ordered Hf₀.₅Zr₀.₅O₂ [Pc], -2.4% biaxial strain in the (001) plane by PBEsol → theoretical smallest direct gap 4.099 eV
Au₂PdIn₃Sn₆ [Cm] by PBEsol → formation energy -0.12 eV per atom
BaTe₂ [I4/mcm], -1% biaxial strain in the (001) plane by r2SCAN → volume 39.0 Å³ per atom
rutile GeO₂, at 5 GPa by PBEsol → volume 9.2 Å³ per atom [experiment: GeO2 (P42/mnm) at ambient pressure: volume = 9.26 Å³/atom (diffraction)]
Ga3Al4PAs6 [Cm], -1% biaxial strain in the (100) plane by PBE → longest distance from As to its first shell of neighbours 2.496 Å, strain normal to the (100) plane 0.524 %
YSc [P6̄m2], +2.4% biaxial strain in the (0001) plane by PBE → density of states within about 0.2 eV of the Fermi level 1.915 states/eV per atom, mean Fermi velocity 2.507 10⁵ m/s, energy relative to the unstrained cell 9.670 meV/atom, mean in-plane stress, positive in tension 2.205 GPa
Sn₂ZrSiO₆ [Amm2], on the lattice of Ge2ZrSiO6 by r2SCAN+rVV10 → mean electron effective mass 0.39 electron masses
TiSSe, sheet, -1.2% uniaxial strain in its plane, at right angles to a shortest lattice vector by PBEsol (remark: doubtful) → work function 5.48 eV
GaIn5N6 [P3m1] by PET-OMat-S+D3(BJ) (machine-learned potential) → volume 15.1 Å³ per atom
ZrTi₅N₆ [C2/m], +2.4% uniaxial strain along [100], other dimensions held by revTPSS → density of states within about 0.4 eV of the Fermi level 0.420 states/eV per atom
GeVCSn [R3m] by LDA → formation energy 0.43 eV per atom
MoWO₅ [Amm2] by PBEsol → density of states within about 0.2 eV of the Fermi level 0.326 states/eV per atom
Ir₂NiAgAl₈ [C222] by MACE-MPA-0 (machine-learned potential) → volume 15.7 Å³ per atom
Au3Ni3Sn2 [P-6m2] by PBE → formation energy 0.07 eV per atom
SnSi₅ [P3m1] by MS2 → formation energy 0.12 eV per atom
SrMgNi₄O₈ [I4̄m2], no spin by PBEsol+U (remark: doubtful: it includes the strain energy of another functional's geometry) → energy relative to the ferromagnetic start 524.5 meV per Ni atom
corundum V₂O₃ [R3̄c], -1% biaxial strain in the (10-10) plane by r2SCAN (remark: doubtful: the cells may be in different spin or electronic states, so their differences needn't come from the stated change) → net magnetic moment 0.51 μB per atom
ordered Ge₀.₅Si₀.₅O₂ [P4̄2₁m], +2.4% biaxial strain in the (100) plane, other dimensions held by PBEsol → mean electron effective mass 0.29 electron masses
LiBiHf2O6 [I-42m] by PBEsol (remark: doubtful) → hole mass (harmonic mean over directions) 1.341 m_e
KCrSe₂ [R3̄m], +1.5% biaxial strain in the (0001) plane by SCAN → net magnetic moment 0.75 μB per atom [experiment: unstrained KCrSe2 (R-3m): saturation moment per atom = 0.6825 μB (in a saturating field, 2 K, vibrating-sample magnetometry)]
GeSi₂O₆ [C2], +3% biaxial strain in the (001) plane by SevenNet-l3i5 (machine-learned potential) → volume 14.3 Å³ per atom
Li₂Co₃B₂ [Pbam] by PBE → formation energy -0.23 eV per atom
GaAlAsSb [P3m1], +2% biaxial strain in the (0001) plane, other dimensions held by HSE06@PBE → theoretical band gap 0.68 eV
CsPbIBr2 [P4/mmm] by LDA → density 5.048 g/cm³, mean distance to the nearest neighbour 3.168 Å, lattice constant a 5.779 Å, lattice constant c 6.174 Å, mean distance from the I site to its 2 nearest neighbours 3.087 Å
HfWSiGeO₈ [Imm2] by PBE (remark: doubtful) → density of states within about 0.4 eV of the Fermi level 0.227 states/eV per atom
BaGe [P6₃/mmc], started as NiAs type by PBE → density of states within about 0.2 eV of the Fermi level 0.975 states/eV per atom, mean Fermi velocity 4.323 10⁵ m/s, energy relative to the Cmcm structure 524.2 meV/atom
Ba2ZnSb2 [Ibam], +1% biaxial strain in the (001) plane, other dimensions held by PBEsol → theoretical smallest direct gap 0.486 eV
YErCoGe2 [C2/m] by PBE (remark: 4f levels left out) → theoretical gap between filled and empty bands at the mesh's k-points, which can be wider than the band gap (0 if under 0.1 eV) 0.00 eV
Pb₂SnTiO₆ [P4mm], -3% biaxial strain in the (001) plane by PBE → energy relative to the unstrained cell -1.083 meV/atom, mean in-plane stress, positive in tension -0.041 GPa
AuCuSn₂ [Pnnm], +1.5% biaxial strain in the (100) plane by PET-OMat-S (machine-learned potential) → volume 22.2 Å³ per atom
Cd₂HgTe₃ [C222₁] by Stillinger-Weber (force field) → energy relative to the I-4m2 order -0.002 meV/atom
NbOI₂, freestanding sheet by HSE06 → electron affinity 4.02 eV